Calculated properties

## tetragonal GaYN$_2$ [P4/mmm]
PET-MAD-S 1.6 (machine-learned potential) results
polycrystalline shear modulus in the Voigt-Reuss-Hill approximation: 119.0 GPa
modulus of elasticity (Hill average): 292.0 GPa
elastic tensor component C$_{11}$: 347.4 GPa
elastic tensor component C$_{12}$: 89.68 GPa
elastic tensor component C$_{13}$: 95.92 GPa
elastic tensor component C$_{33}$: 345.4 GPa

## Hf2Zn [I4/mmm]
DFT (LDA) results
minimum optical phonon frequency ω$_{min}$ at the Γ point (imaginary modes negative): 121.5 cm^-1

## HfO2 [P42/nmc], at 5 GPa
PET-OMAD-S (machine-learned potential) results
atomic volume: 11 Å^3/atom
measured: HfO2 (P21/c) at ambient pressure: volume 11.53 Å³/atom (diffraction)

## tetragonal In$_2$Te$_5$ [I4/m]
DFT (PBEsol) results
polycrystalline shear modulus in the Voigt-Reuss-Hill approximation: 15.28 GPa
modulus of elasticity (Hill average): 36.45 GPa
elastic tensor component C$_{11}$: 42.58 GPa
elastic tensor component C$_{12}$: 3.73 GPa
elastic tensor component C$_{13}$: 8.41 GPa

## MgZnO2 [P3m1], at 3 GPa
DFT (PBEsol) results
remark: without LO-TO splitting
highest-frequency Γ mode without LO–TO splitting: 557 cm^-1

## tetragonal In$_2$GaAs$_3$ [I$\bar{4}$m2], (001) plane strained biaxially by -1.5%
DFT (PBEsol) results
theoretical band gap E$_g$: 0.0 eV

## orthorhombic W$_2$MoO$_9$ [Cmmm]
DFT (PBE) results
formation energy from the elements: -2.1 eV/atom

## tetragonal Ba$_2$SrTi$_3$O$_9$ [P4mm], (100) plane strained biaxially by +1%
DFT (PBE) results
hole effective mass (harmonic mean over directions): 1.311 m0
total energy per atom referenced to zero strain: 1.309 meV/atom
average in-plane normal stress (+ tensile, − compressive): 1.801 GPa

## cubic TlF [Fm$\bar{3}$m]
DFT (r2SCAN) results
hole effective mass (harmonic mean over directions): 0.467 m0

## hexagonal PBr$_3$ [P6$_3$], (0001) plane strained biaxially by -1%
PBE0 results
theoretical minimum direct band gap: 4.745 eV

## Tb3NiAlS7 [P63]
DFT (PBE) results
remark: 4f levels left out
theoretical gap between occupied and unoccupied bands at the sampled k-points (may overestimate the band gap, reported as 0 below 0.1 eV): 0.83 eV

## β-quartz SiO$_2$, (10$\bar{1}$0) plane strained biaxially by +3%
DFT (PBEsol) results
remark: doubtful
hole effective mass (harmonic mean over directions): 2.419 m0